{"compound": "orthorhombic La₂Sr₂O₅", "space_group": "Cmce, orthorhombic", "method": "r2SCAN", "bulk modulus K [GPa]": 109}
{"compound": "(210) cubic Al₃YN₄ surface", "space_group": "P4̄3m, cubic", "method": "r2SCAN", "remark": "perhaps lowered by a distortion", "specific surface energy [J/m^2]": 1.81}
{"compound": "hexagonal TaLiO₂", "space_group": "P6₃/mmc, hexagonal", "method": "DD-RSH-CAM with spin-orbit coupling", "computed DD-RSH-CAM E_g(min. direct) − E_g(fundamental) [eV]": 0.00}
{"compound": "orthorhombic Th₅AsS₄", "space_group": "Immm, orthorhombic", "method": "r2SCAN", "bulk modulus K [GPa]": 119}
{"compound": "ThCo2Ni3", "space_group": "Cmmm", "system": "(201) surface", "method": "r2SCAN", "specific surface energy [J/m^2]": 2.03}
{"compound": "cubic RhMgNaH₆", "space_group": "F4̄3m, cubic", "method": "r2SCAN", "E_form [eV atom⁻¹]": -0.38}
{"compound": "RhSbTe", "space_group": "P213", "method": "r2SCAN+D4", "rigidity modulus [GPa]": 75, "Young's modulus [GPa]": 185}
{"compound": "orthorhombic Li₂B₂S₅", "space_group": "Cmcm, orthorhombic", "method": "r2SCAN", "net magnetic moment μ [Bohr magnetons per atom]": 0.00}
{"compound": "tetragonal TiLaGe", "space_group": "P4/nmm, tetragonal", "method": "PBEsol", "remark": "the magnetic order is undecided", "largest site-resolved magnetic moment [Bohr magnetons]": 0.15, "magnetic polarization J [T]": 0.03, "abs(P(E_F)) [%]": 13, "ferromagnetic stabilization energy relative to the lowest competing magnetic order [meV per magnetic atom]": 1}
{"compound": "tetragonal ZnCN₂", "space_group": "I4̄2d, tetragonal", "method": "HSE06", "average volume per atom [Å^3/atom]": 13.4, "observed": "volume 13.16 Å³/atom (293 K, diffraction)"}
{"compound": "monoclinic Ti₅O₂", "space_group": "C2/c, monoclinic", "method": "r2SCAN", "rigidity modulus [GPa]": 89, "Young's modulus [GPa]": 228}
{"compound": "post-perovskite IrCaO₃", "method": "r2SCAN", "D_calc [g/cm3]": 8.24, "ΔE vs. competing phases [meV atom⁻¹]": -2, "cohesive energy E_c [eV atom⁻¹]": 5.43, "Fermi-level density of states [per eV per atom]": 0.25}
{"compound": "TiMo3B4", "space_group": "Amm2", "method": "r2SCAN", "E_form [eV atom⁻¹]": -0.69}
{"compound": "KCa5Mg5AlSi12O36", "space_group": "C2", "system": "(001) surface", "method": "r2SCAN", "specific surface energy [J/m^2]": 1.42}
{"compound": "ZrFe6Ga6", "space_group": "Immm", "system": "(011) surface", "method": "r2SCAN", "electron work function [eV]": 4.22}
{"compound": "tetracalcium phosphate (Ca₄O₉P₂)", "method": "HSE06", "computed minimum vertical gap between the valence and conduction bands [eV]": 6.19}